Calculated properties

DFT (LDA) run on trigonal Re2SSe2Te (space group P3m1) finished: formation enthalpy = -0.1 eV per atom
DFT-PBEsol run on NaCl-type scandium phosphide, at a pressure of 8 GPa (remark: without LO-TO splitting) finished: highest Γ-point phonon frequency = 366 1/cm
PBE+D4 run on tetragonal In3P2As (space group I-4m2) finished: arithmetic mean of the Voigt and Reuss shear moduli = 29.09 GPa, Hill-averaged Young's modulus = 75.36 GPa, elastic constant C11 = 107.0 GPa, elastic constant C12 = 28.28 GPa, elastic constant C13 = 48.87 GPa
PET-MAD-S 1.6 (machine-learned potential) run on tetragonal CaGa2 (space group I4_1/amd) finished: formation enthalpy = -0.6 eV per atom [observed: CaGa2 (P63/mmc): formation enthalpy = -116 kJ/mol, or -0.402 eV per atom (give or take 0.05, at 298 K, by liquid-gallium solution calorimetry)]
revPBE run on SnGe2C3 (space group Cm) (remark: doubtful: it includes the strain energy of another functional's geometry) finished: formation enthalpy = 0.6 eV per atom
DFT-PBE run on wurtzite gallium phosphide finished: cell volume per atom = 21 Å^3/atom [observed: GaP (F-43m): volume = 20.24 Å³/atom (diffraction)]
DFT-PBE run on trigonal Ga2AlSbAs2 (space group P3m1) finished: cell volume per atom = 26 Å^3/atom
LAK run on BaCaTi2O6 (space group P4/mmm), +1.6% uniaxial strain along [110] finished: computed band gap = 2.4 eV
DFT-PBEsol run on cubic RuSi2 (space group Fm-3m), fixed CoSi2 cell finished: minimum optical phonon frequency ω_min at the Γ point (imaginary modes negative) = 394.0 1/cm
DFT (LDA) run on Ni2NBr (space group P3m1) (remark: without LO-TO splitting) finished: highest Γ-point phonon frequency = 681 1/cm
DFT (LDA) run on tetragonal GeBiInS4 (space group I-4m2) finished: cell volume per atom = 22 Å^3/atom
DFT-PBE run on monoclinic SnSi11 (space group Cm) finished: cell volume per atom = 22 Å^3/atom
GFN1-xTB (tight binding) run on SiGe (space group Pmma), -3% biaxial strain in the (010) plane finished: cell volume per atom = 22 Å^3/atom
WC run on orthorhombic Ba3HfTi2O9 (space group Amm2) finished: computed lowest direct bandgap = 2.855 eV
DFT (LDA) run on hexagonal MoPb2 (space group P6_222) finished: formation enthalpy = 0.6 eV per atom
DFT-PBE run on orthorhombic silica (space group Pna2_1) finished: unit-cell edge length a = 5.136 Å, b = 7.129 Å, c lattice constant = 5.098 Å, density ρ = 2.138 g/cm³, mean nearest-neighbor separation = 1.625 Å [observed: SiO2 (amorphous, fused quartz): density = 2200 kg/m³ (298 K)]